Calculated properties

Measurements on UO3 (P212121) find a = 5.224 Å (X-ray diffraction, on the paper's own axes) and a density of 8.85 g/cm³ (η, X-ray). With HSE06, we obtain for UO3 (space group P212121) a lattice constant a of 5.261 Å, a lattice constant b of 5.506 Å, a lattice constant c of 7.596 Å, a density of 8.634 g/cm³, a mean distance to the nearest neighbour of 1.892 Å and a shortest distance between two atoms of 1.786 Å.
With r2SCAN+D3(BJ), we obtain for PdSnS4 (space group P2/m) a lattice constant a of 5.509 Å, a lattice constant b of 3.608 Å, a lattice constant c of 6.192 Å and a β of the conventional cell of 90.85 °.
Calculations on Ag substituting for Pd in LaPdP (space group P63/mmc) (1 in 8) with r2SCAN yield a lattice constant a of 4.274 Å, a lattice constant c of 8.094 Å, a mean distance from the doped site to its 3 nearest neighbours of 2.503 Å and a change in volume per atom of 0.974 %.
With r2SCAN, we obtain for Bi3LiO4At2 (space group C2, monoclinic) a lattice constant a of 5.639 Å, a lattice constant b of 13.77 Å and a lattice constant c of 5.628 Å.